Computed values

[PBE] AuGeY in P6_3mc: mean atomic volume = 21.2 Å³/atom [measured: volume 20.52 Å³/atom (diffraction)]